DFT results

Ag8Al in I4/mmm; r2SCAN-L; formation energy from the elements -0.01 eV atom⁻¹
rhombohedral lanthanum aluminium oxide; DFT (LDA) (remark: without LO-TO splitting); highest-frequency Γ mode without LO–TO splitting 779 cm-1
tetragonal Sc3RuPt2 in P4/mmm, tetragonal; PET-OMat-S (machine-learned potential); cell volume per atom 17.5 Å3/atom
rhombohedral ordered ZnS0.4Se0.2Te0.4 in R3m, rhombohedral; Stillinger-Weber (force field); K0 95 GPa
tetragonal AgCu2AuSn2 in I4mm, tetragonal; DFT-r2SCAN; formation energy from the elements 0.02 eV atom⁻¹
orthorhombic ordered Mg0.25Cd0.5Zn0.25Te in Pmm2, orthorhombic; DFT-HSE06; calculated energy band gap 2.01 eV
tetragonal ordered Sn0.25Si0.75 in P-4m2, tetragonal, external pressure of 2 GPa; HSE12; cell volume per atom 22.6 Å3/atom
MgSc2Se4 in I-42m; DD-r2SCANH; calculated energy band gap 3.77 eV; vs observed: MgSc2Se4 (Fd-3m): optical gap = 2.3 eV (a weak edge, below a stronger one near 2.8 eV, at 295 K, from a Tauc plot of absorption, on a powder)